DFT results

formula & symmetry & case & functional & computed bandgap [eV] & observed \\
\hline
VNb$_{2}$GeSi$_{5}$ & I4mm & external pressure of 3 GPa & DFT (LDA) & 0.00 & - \\
Bi2PbSnO6 & R-3 & - & DFT (LDA) & 1.38 & - \\
AuCo$_{4}$GaS$_{8}$ & F$\bar{4}$3m & external pressure of 8 GPa & B3LYP & 2.00 & - \\
RuFeS$_{4}$ & P2/m & - & DFT-r2SCAN & 0.96 & - \\
K$_{2}$OsF$_{5}$Br & I4mm & - & DFT-HSE06 & 0.00 & - \\
hafnium zirconate & P$\bar{4}$m2 & - & GW (G₀W₀@PBE) & 5.82 & - \\
CrTiN$_{2}$ & P4/mmm & +3.6% strain along [001], no Poisson relaxation & DFT-PBEsol & 0.00 & - \\
Sc$_{2}$Ru$_{3}$Cu$_{3}$C$_{2}$ & P$\bar{4}$m2 & - & WC & 0.00 & - \\
GST-124 & - & 2D form, +1% uniaxial strain along the shortest lattice vector & GLLB-SC & 1.29 & - \\
indium(I) oxide & Pn$\bar{3}$m & - & DFT-HSE06 & 0.00 & - \\
ordered In0.5Ga0.5AlO3 & Cm, no. 8 & uniaxial strain ∥ [100]: -2% & PBE+D3 & 2.25 & - \\
zinc metasilicate & Cm & uniaxially strained by +2% along [001] & PW91+U & 1.40 & - \\
CaCdO2 & P4/mmm & - & rVV10 & 0.31 & Cd0.5Ca0.5O (alloy, Fm-3m): optical gap 2.83 eV \\
ZrTiSi$_{2}$ & Cmmm & - & RPBE & 0.00 & - \\
cubic aluminium phosphide & - & - & PBE0 & 2.93 & band gap 2.45 eV (300 K, indirect absorption edge) \\
InGa$_{3}$Al$_{4}$N$_{8}$ & Cm & +1.5% strain along [001], no Poisson relaxation & DFT-r2SCAN & 2.46 & - \\
SnGeSc4Te8 & C222 & +3% biaxial strain in the (001) plane & DFT-PBE & 0.21 & - \\
HfGe$_{2}$TiO$_{8}$ & C2/m & ε$_{biax}$ = -1% in the (010) plane & GW (G₀W₀@PBE) & 3.16 & - \\
RbNiCl3 & P63/mmc & +2% uniaxial strain along [0001], other dimensions held & DFT-PBEsol & 0.96 & - \\
silicon dioxide & I4/mmm & - & PBE+rVV10L & 5.24 & SiO2 (amorphous, fused silica): band gap 8.9 eV \\
ZrHf3Si4 & Pm & -1.2% biaxial strain in the (001) plane & DFT-PBEsol & 0.00 & - \\
LuScAl$_{2}$O$_{6}$ & R32 & - & DFT-PBE & 4.04 & - \\
SrPbZr2O6 & I-42m & -1.5% biaxial strain in the (001) plane & HSE03 & 4.32 & - \\
Pb$_{3}$Ti$_{2}$SiO$_{9}$ & P4/mmm & - & DFT-PBEsol & 1.15 & - \\
InAlP$_{2}$ & R3m & +2.4% strain along [11$\bar{2}$0], no Poisson relaxation & HSE03 & 1.70 & Al0.5In0.5P (alloy, F-43m): smallest direct gap 2.69 eV (film, 5 K) \\
CoNiSe$_{2}$ & P$\bar{3}$m1 & ε$_{biax}$ = -1% in the (0001) plane & DFT-r2SCAN & 0.00 & - \\
Cr2HfZrN4 & Cmmm & -3% biaxial strain in the (001) plane & DFT-PBE & 0.00 & - \\
tetragonal bismuthyl chloride & P4/nmm & external pressure of 6 GPa & GW (G₀W₀@PBEsol) & 3.67 & BiOCl (P4/nmm) at ambient pressure: band gap 3.22 eV \\
Ba$_{3}$HfZr$_{2}$O$_{9}$ & Cmmm & - & HSE06@PBE & 5.16 & - \\
sodium niobium oxide & Pna2$_{1}$ & ε$_{biax}$ = +3% in the (001) plane & PBE0@PBE & 5.16 & unstrained NaNbO3 (Pbcm): band gap 3.4 eV (approximate typical value) \\
PbZnSe$_{2}$ & P3m1 & external pressure of 2 GPa & DFT-PBE & 0.54 & - \\
Sc$_{3}$GaAl$_{2}$N$_{6}$ & Amm2 & ε$_{biax}$ = +1.2% in the (100) plane & DFT-PBEsol & 1.57 & - \\